Computed values

According to TASK, orthorhombic Cd3MnS3Se in Amm2 (+2% (001) biaxial strain, out-of-plane dimension fixed) has a largest single-site spin moment (m_max) of 4.471 Bohr magnetons.
At the DFT-PBEsol level, Ti8N in P42/mnm shows a volume per atom of 15.3 Å^3/atom.
According to DFT-r2SCAN, Na2InAlSe4 in I-4 has a softest optical mode frequency at q = 0 (negative if unstable) of 56.13 cm-1.
Experimentally, C10H7F2N3O (P-1) at ambient pressure has a volume of 10.66 Å³/atom (294 K, diffraction). At the rVV10 level, triclinic C10H7F2N3O in P-1 (external pressure of 2 GPa) shows a volume per atom of 9.0 Å^3/atom.
According to DFT-HSE06, orthorhombic Cd3MgS3Se in Amm2 has an electron effective mass of 0.18 m0.
According to DFT-HSE06, monoclinic Ru7Ni in P2/m (in the Fe7Ni lattice) has an average DOS within approximately ±0.2 eV of the Fermi level of 0.795 states/eV per atom.
According to vdW-DF-C09, monoclinic Ta7Nb in C2/m has an average DOS within approximately ±0.2 eV of the Fermi level of 1.366 states/eV per atom.
According to DFT-PBEsol, cubic LaNi7O12 in Im-3 (external pressure of 3 GPa) (remark: doubtful) has a volume per atom of 9.0 Å^3/atom.
According to DFT-HSE06, rhombohedral BaSrIrMg in R3m ((0001) in-plane biaxial strain of +2.4%) has an average DOS within approximately ±0.2 eV of the Fermi level of 0.661 states/eV per atom and a mean Fermi speed of 4.235 10⁵ m/s.
At the DFT-r2SCAN level, rhombohedral Cd7HgS7Se in R3m (uniaxial strain ∥ [0001]: -1%) shows an average transverse strain of 0.318 %.
According to rVV10, orthorhombic MnPt2Al in Cmmm ((010) in-plane biaxial strain of +1%) (remark: not the ground state) has an average DOS within approximately ±0.2 eV of the Fermi level of 0.476 states/eV per atom, a mean Fermi speed of 4.396 10⁵ m/s, a near-E_F spin polarization of -8.72 %, a largest single-site spin moment (m_max) of 3.797 Bohr magnetons, an element-resolved orbital moment for the most magnetic element of 0.055 Bohr magnetons and an E_strain of 1.817 meV/atom.
At the AM05 level, trigonal Pb3In2Zn2P4 in P-3m1 (remark: doubtful: it includes the strain energy of another functional's geometry) shows a heat of formation of -0.05 eV per atom.
At the PET-OMAD-S (machine-learned potential) level, hexagonal BaTiSe3 (uniaxial strain ∥ [0001]: -1%) shows a volume per atom of 24.6 Å^3/atom.
At the DFT-PBEsol level, tetragonal BeCd4S5 in I-4 ((001) in-plane biaxial strain of +1.5%) shows a volume per atom of 22.2 Å^3/atom.
At the DFT (LDA) level, monoclinic ZrTaAg8 in C2/m (remark: doubtful: it includes the strain energy of another functional's geometry) shows a heat of formation of 0.07 eV per atom.
According to optPBE-vdW, monoclinic HgCN2 in P21/c has a median energy of optical transitions of 5.875 eV.
At the rev-vdW-DF2 level, monoclinic Ta3SBr7 in Cm (uniaxial strain ∥ [010]: -3%) shows a volume per atom of 24.6 Å^3/atom.
According to DFT-r2SCAN, orthorhombic ZnGa5 in Cmmm has an a of 3.968 Å, a lattice parameter b of 13.11 Å, a lattice constant c of 3.972 Å, a calculated density of 6.655 g/cm^3 and a nearest-neighbor distance averaged over all atoms of 2.807 Å.
At the DFT-HSE06 level, rhombohedral PbHfS3 in R3c ((0001) in-plane biaxial strain of -1.6%) shows a strain perpendicular to the (0001) plane of 1.867 %.
According to PBEsol+SOC, tetragonal NpNi2Ge2 in I4/mmm has an average DOS within approximately ±0.4 eV of the Fermi level of 1.590 states/eV per atom, a largest single-site spin moment (m_max) of 3.147 Bohr magnetons and a maximum absolute local orbital moment of 3.252 Bohr magnetons.
At the DFT-PBEsol level, monoclinic Cu2Ni2TeO6 in C2/m shows a magnetization M of 0.35 μB/atom.
According to PET-OMat-S (machine-learned potential), hexagonal MgVN2 in P63/mmc has a polycrystalline shear modulus in the Voigt-Reuss-Hill approximation of 139.2 GPa, an aggregate Young's modulus Y (VRH) of 344.0 GPa, an elastic stiffness c11 of 433.4 GPa, an elastic stiffness c12 of 150.4 GPa, an elastic stiffness c13 of 74.34 GPa and an elastic stiffness c33 of 488.6 GPa.
According to DFT-PBEsol, alpha-NbO2 in I41/a has a softest optical mode frequency at q = 0 (negative if unstable) of 66.48 cm-1.
According to SOGGA11, tetragonal MgMn2Al5 in I4/mmm has a magnetization M of 0.00 μB/atom.